Simulation summary

| Crystal | Space group | System | Theory | Remark | Result | measured |
|---|---|---|---|---|---|---|
| Pd2Ga3 | P-3m1 | - | r2SCAN meta-GGA | - | a 4.244 angstrom; c 5.194 angstrom; crystallographic density Dx 8.650 g/cm^3; avg. NN distance rNN 2.536 angstrom | - |
| Cs2FeCdC6N6 | Fm-3m | at 2 gigapascals | HSE06 hybrid DFT | - | a 10.65 angstrom; crystallographic density Dx 3.246 g/cm^3; avg. NN distance rNN 1.607 angstrom; shortest N–neighbor distance in the first coordination shell 1.165 angstrom; longest N–neighbour distance in the first coordination sphere 1.165 angstrom; ΔV/V -3.593 % | - |
| GaVO4 | I-4 | at 4 gigapascals | HSE06 hybrid DFT | doubtful: two programs disagree under PBEsol | a 4.697 angstrom | - |
| SnGe3Si6 | Imm2 | -3% biaxial strain parallel to (100) | r2SCAN meta-GGA | - | a 4.040 angstrom; b 3.847 angstrom; c 27.29 angstrom; crystallographic density Dx 3.955 g/cm^3; avg. NN distance rNN 2.371 angstrom; shortest Ge–neighbor distance in the first coordination shell 2.357 angstrom | - |
| BaSrCaF6 | Imm2 | - | r2SCAN meta-GGA | - | a 4.117 angstrom; b 5.858 angstrom; c 12.23 angstrom; crystallographic density Dx 4.267 g/cm^3; avg. NN distance rNN 2.438 angstrom | - |
| Sr2Y2AgAuSe6 | Amm2 | - | HSE06 hybrid DFT | - | a 10.71 angstrom; b 4.160 angstrom; c 13.81 angstrom; crystallographic density Dx 6.111 g/cm^3; avg. NN distance rNN 2.739 angstrom | - |
| ZrPtNi4 | F-43m | at 2.5 gigapascals | r2SCAN meta-GGA | - | a 6.700 angstrom; crystallographic density Dx 11.51 g/cm^3; avg. NN distance rNN 2.493 angstrom | - |
| Ce2O2S | P-3m1 | - | DFT (PBEsol) | - | a 3.900 angstrom; c 6.685 angstrom; crystallographic density Dx 6.493 g/cm^3; avg. NN distance rNN 2.452 angstrom | a = 4, c = 6.82 Å (hexagonal), density = 6 g/cm³ (hexagonal, 298 K) |
| Cd5S3Se2 | I-4m2 | -1% uniaxial deformation along [001] | HSE06 hybrid DFT | - | a 4.253 angstrom; c 29.62 angstrom; crystallographic density Dx 5.059 g/cm^3; avg. NN distance rNN 2.583 angstrom; shortest Cd–neighbor distance in the first coordination shell 2.556 angstrom; longest Cd–neighbour distance in the first coordination sphere 2.645 angstrom | - |
| Sn3GeS2Se6 | P3m1 | - | r2SCAN+D3(BJ) | - | a 3.728 angstrom; c 24.53 angstrom; crystallographic density Dx 5.435 g/cm^3; avg. NN distance rNN 2.632 angstrom; shortest Ge–neighbor distance in the first coordination shell 2.598 angstrom; longest Ge–neighbour distance in the first coordination sphere 2.600 angstrom | - |
| SrCu | R-3m | -1% uniaxial strain along [0001] | r2SCAN meta-GGA | - | a 4.294 angstrom; c 23.23 angstrom; crystallographic density Dx 4.060 g/cm^3; avg. NN distance rNN 2.830 angstrom; shortest Sr–neighbor distance in the first coordination shell 3.180 angstrom; longest Sr–neighbour distance in the first coordination sphere 3.187 angstrom | - |
| Pd7In | I4/mmm | - | r2SCAN meta-GGA | - | a 3.940 angstrom; c 15.89 angstrom; crystallographic density Dx 11.57 g/cm^3; avg. NN distance rNN 2.781 angstrom | - |
| orthorhombic SiS2 | Ibam | -1.5% uniaxial strain along [100] | HSE06+D3 | - | a 5.481 angstrom; b 10.25 angstrom; c 5.533 angstrom; crystallographic density Dx 1.970 g/cm^3; avg. NN distance rNN 2.125 angstrom; shortest Si–neighbor distance in the first coordination shell 2.125 angstrom | SiS2 (Ibam): a = 5.564 Å (structure determination, on the paper's own axes); unstrained SiS2 (orthorhombic, Ibam): density = 2.04 g/cm³ |
| Ba3MgO | Pm-3m | - | r2SCAN meta-GGA | - | a 5.594 angstrom; crystallographic density Dx 4.291 g/cm^3; avg. NN distance rNN 3.029 angstrom; Ba–neighbour distance averaged over the 2 closest atoms 2.797 angstrom | - |
| Ta2W5 | R-3m | - | r2SCAN meta-GGA | - | a 4.519 angstrom; c 19.46 angstrom; crystallographic density Dx 18.54 g/cm^3; avg. NN distance rNN 2.735 angstrom | - |
| BeHgS2 | P-4m2 | -1.5% uniaxial deformation along [001] | r2SCAN meta-GGA | - | a 3.734 angstrom; c 5.595 angstrom; crystallographic density Dx 5.827 g/cm^3; avg. NN distance rNN 2.252 angstrom; shortest Hg–neighbor distance in the first coordination shell 2.536 angstrom; longest Hg–neighbour distance in the first coordination sphere 2.536 angstrom | - |
| GaAl2N2P | P3m1 | - | r2SCAN meta-GGA | - | a 3.353 angstrom; c 8.430 angstrom; crystallographic density Dx 3.696 g/cm^3; avg. NN distance rNN 1.989 angstrom; shortest Ga–neighbor distance in the first coordination shell 1.962 angstrom; longest Ga–neighbour distance in the first coordination sphere 2.028 angstrom | - |
| In2Te | Cmcm | +2% biaxial strain parallel to (100) | r2SCAN meta-GGA | - | a 4.345 angstrom; b 13.40 angstrom; c 6.502 angstrom; crystallographic density Dx 6.265 g/cm^3; avg. NN distance rNN 3.075 angstrom; shortest Te–neighbor distance in the first coordination shell 3.057 angstrom | unstrained In2Te (phase not stated): density = 6.47 g/cm³ |
| CdZn4Se3Te2 | Imm2 | - | r2SCAN meta-GGA | - | a 4.185 angstrom; b 4.206 angstrom; c 29.73 angstrom; crystallographic density Dx 5.496 g/cm^3; avg. NN distance rNN 2.531 angstrom | - |
| Sc2NiSb | Amm2 | - | r2SCAN meta-GGA | - | a 3.962 angstrom; b 3.888 angstrom; c 10.43 angstrom; crystallographic density Dx 5.588 g/cm^3; avg. NN distance rNN 2.663 angstrom | - |
| LaNi | C2/m | - | r2SCAN meta-GGA | - | a 7.039 angstrom; b 4.091 angstrom; c 7.664 angstrom; crystallographic density Dx 6.247 g/cm^3; avg. NN distance rNN 2.660 angstrom; Ni–neighbour distance averaged over the 3 closest atoms 2.354 angstrom | - |
| rock-salt ZnS | - | - | DFT (PBEsol) | - | a 5.018 angstrom; crystallographic density Dx 5.122 g/cm^3; avg. NN distance rNN 2.509 angstrom | ZnS (hexagonal, P63mc): density = 4.09 g/cm³ |
| SnGeSi4 | P3m1 | at 8 gigapascals | r2SCAN meta-GGA | - | a 3.889 angstrom; c 9.587 angstrom; crystallographic density Dx 4.016 g/cm^3; avg. NN distance rNN 2.348 angstrom; shortest Si–neighbor distance in the first coordination shell 2.283 angstrom; longest Si–neighbour distance in the first coordination sphere 2.514 angstrom | - |
| Sn3Pb5O12 | P1 | +0.5% biaxial strain parallel to (001) | r2SCAN meta-GGA | - | a 5.573 angstrom; b 7.569 angstrom; c 7.730 angstrom; crystallographic density Dx 8.784 g/cm^3; avg. NN distance rNN 2.122 angstrom; shortest O–neighbor distance in the first coordination shell 2.011 angstrom | - |
| In3GaAl2N6 | P3m1 | -1.2% biaxial strain in the (0001) plane | HSE06 hybrid DFT | - | a 3.285 angstrom; c 16.45 angstrom; crystallographic density Dx 5.963 g/cm^3; avg. NN distance rNN 1.967 angstrom; shortest In–neighbor distance in the first coordination shell 2.079 angstrom; longest In–neighbour distance in the first coordination sphere 2.174 angstrom | - |
| HfS2 | R-3m | - | r2SCAN+D3(BJ) | - | a 3.633 angstrom; c 18.00 angstrom; crystallographic density Dx 5.877 g/cm^3; avg. NN distance rNN 2.541 angstrom | HfS2 (P-3m1): density = 6.03 g/cm³ |
| CsLiGeF6 | P312 | - | r2SCAN meta-GGA | - | a 5.155 angstrom; c 6.528 angstrom; crystallographic density Dx 3.608 g/cm^3; avg. NN distance rNN 1.961 angstrom | - |
| HfSe2 | R-3m | +1.5% biaxial strain in the (0001) plane | HSE06+D3 | - | a 3.793 angstrom; c 19.34 angstrom; crystallographic density Dx 6.956 g/cm^3; avg. NN distance rNN 2.672 angstrom; shortest Se–neighbor distance in the first coordination shell 2.672 angstrom; longest Se–neighbour distance in the first coordination sphere 2.672 angstrom | unstrained HfSe2 (P-3m1): density = 7.46 g/cm³ |
| N | C2/c | +2% uniaxial strain along [001] | rev-vdW-DF2 | - | a 6.259 angstrom; b 3.981 angstrom; c 7.130 angstrom; crystallographic density Dx 1.099 g/cm^3; avg. NN distance rNN 1.108 angstrom; shortest N–neighbor distance in the first coordination shell 1.108 angstrom | unstrained N2 (face-centred cubic, Pa-3): density = 1.026 g/cm³ (single crystal) |
| DyTi2Co2 | I4/mmm | +1.5% uniaxial deformation along [100] | DFT (PBEsol) | - | a 4.112 angstrom; c 9.672 angstrom; crystallographic density Dx 7.639 g/cm^3; avg. NN distance rNN 2.489 angstrom; shortest Co–neighbor distance in the first coordination shell 2.245 angstrom; longest Co–neighbour distance in the first coordination sphere 2.430 angstrom | - |
| Cd2RuZn3 | R-3m | - | r2SCAN meta-GGA | - | a 5.104 angstrom; c 12.82 angstrom; crystallographic density Dx 8.993 g/cm^3; avg. NN distance rNN 2.692 angstrom; Cd–neighbour distance averaged over the 16 closest atoms 3.054 angstrom | - |
| NaHgI3 | C2/m | - | r2SCAN meta-GGA | - | a 19.78 angstrom; b 4.644 angstrom; c 9.061 angstrom; crystallographic density Dx 4.943 g/cm^3; avg. NN distance rNN 2.875 angstrom; lattice angle β of the conventional cell 102.7 deg | - |